{"compound": "DyCoSi", "space_group": "P4/nmm", "method": "PET-OMat-S (machine-learned potential)", "mean atomic volume [Å3/atom]": 17.3, "experimental value": "DyCoSi (Pnma): volume = 16.86 Å³/atom (diffraction)"}
{"compound": "Pb2Cd2S3Te", "space_group": "Pm", "method": "r2SCAN meta-GGA", "mean atomic volume [Å3/atom]": 30.3}
{"compound": "Bi2S3", "space_group": "P21/c", "method": "BEEF-vdW", "mean atomic volume [Å3/atom]": 27.9, "experimental value": "Bi2S3 (Pnma): volume = 25.11 Å³/atom (diffraction)"}
{"compound": "K2MgPbTe4", "space_group": "I-42m", "method": "DFT (PBEsol)", "mean atomic volume [Å3/atom]": 33.1}
{"compound": "Fr2SnCl4", "space_group": "I4/mmm", "method": "BLYP+SOC", "mean atomic volume [Å3/atom]": 43.4}
{"compound": "FePdCu2", "space_group": "P4mm", "system": "+1% uniaxial strain along [100]", "method": "EAM (force field)", "mean atomic volume [Å3/atom]": 12.8}
{"compound": "TiCuAl2", "space_group": "P4/mmm", "method": "DFT (PBEsol)", "mean atomic volume [Å3/atom]": 14.3}
{"compound": "Ca3Mg3Zn2", "space_group": "P-62m", "method": "r2SCAN meta-GGA", "mean atomic volume [Å3/atom]": 27.0}